Computed values

Within r2SCAN meta-GGA, SrMn2Si2 (I4/mmm) is found to have a formation energy per atom of -0.46 eV per atom. Within r2SCAN meta-GGA, NaInGe2O6 (C2/c) is found to have a formation energy per atom of -1.91 eV per atom. Within r2SCAN+rVV10, Cs4Au2(CN)Cl (Cm) is found to have a formation energy per atom of -0.80 eV per atom. Within DFT (PBE), Mg6SiSb2Te (P21) is found to have a formation energy per atom of -0.38 eV per atom. KBeAsO4 (P63) was studied in r2SCAN meta-GGA, where its formation energy per atom equals -2.09 eV per atom. AgCrF5 (C2/c) was studied in r2SCAN meta-GGA, where its formation energy per atom equals -2.33 eV per atom. Within r2SCAN meta-GGA, Ta2CN (R-3m) is found to have a formation energy per atom of -0.90 eV per atom. Within r2SCAN meta-GGA, CsNiCl3-type cesium cadmium bromide is found to have a formation energy per atom of -1.50 eV per atom. In experiments on CsCdBr3 (P63/mmc), the formation enthalpy is -743 kJ/mol (powder, 298.1 K, solution calorimetry). SrNiIr (Imma) was studied in r2SCAN meta-GGA, where its formation energy per atom equals -0.18 eV per atom. Mn3RhSi (P21) was studied in DFT (PBE), where its formation energy per atom equals -0.27 eV per atom. Within r2SCAN meta-GGA, PrMn3Te2O12 (P1) is found to have a formation energy per atom of -1.89 eV per atom. Within r2SCAN+rVV10, MnNi6GeTe (Amm2) is found to have a formation energy per atom of -0.21 eV per atom. Within r2SCAN meta-GGA, Cs2HfS3 (C2/m) is found to have a formation energy per atom of -1.68 eV per atom. Within r2SCAN+rVV10, LiLu2CuTe4 (P3m1) is found to have a formation energy per atom of -1.20 eV per atom. NaRh2Zn3 (P6/mmm) was studied in r2SCAN meta-GGA, where its formation energy per atom equals -0.24 eV per atom. Within HSE06 hybrid DFT, LiNbO3-type lead nickelate is found to have a formation energy per atom of -1.05 eV per atom. Sn3IrI3 (I4132) was studied in r2SCAN meta-GGA, where its formation energy per atom equals -0.24 eV per atom. BaCu2ThTe4 (C2/m) was studied in DFT (PBEsol), where its formation energy per atom equals -0.91 eV per atom. Within r2SCAN+rVV10, AuIn2AsTe2 (C222) is found to have a formation energy per atom of -0.29 eV per atom. Within DFT (PBE), RbNbTe2 (P63/mmc) is found to have a formation energy per atom of -0.61 eV per atom. Within HSE06+D3, Cu4I3Br (P-43m) is found to have a formation energy per atom of -0.29 eV per atom. Rb2PtAs2 (Cmcm) was studied in r2SCAN meta-GGA, where its formation energy per atom equals -0.62 eV per atom. copper niobate (CuNb2O6) (P21/c) was studied in r2SCAN meta-GGA, where its formation energy per atom equals -2.38 eV per atom. U2OsSi (I4/mmm) (spin polarization neglected) was studied in r2SCAN meta-GGA, where its formation energy per atom equals -0.24 eV per atom. Within r2SCAN meta-GGA, SOCl3 (P1) is found to have a formation energy per atom of -0.51 eV per atom. Within r2SCAN meta-GGA, Mg2UN2 (P-3m1) is found to have a formation energy per atom of -0.77 eV per atom. URh2B4 (Immm) (spin polarization neglected) was studied in r2SCAN meta-GGA, where its formation energy per atom equals -0.37 eV per atom. Within DFT (PBE), Ce2Si3B (P6/mmm) is found to have a formation energy per atom of -0.62 eV per atom. V2Ga5 (P4/mbm) was studied in DFT (PBE), where its formation energy per atom equals -0.23 eV per atom. When V2Ga5 (P4/mbm) is measured, the formation enthalpy is -116 kJ/mol (powder, 298 K, direct synthesis calorimetry). Sr2MnUO6 (R-3) was studied in r2SCAN+U, where its formation energy per atom equals -3.10 eV per atom. KAuSb (P63/mmc) was studied in r2SCAN+rVV10, where its formation energy per atom equals -0.40 eV per atom. GaAlF4 (P4/mbm) was studied in r2SCAN+rVV10, where its formation energy per atom equals -3.09 eV per atom.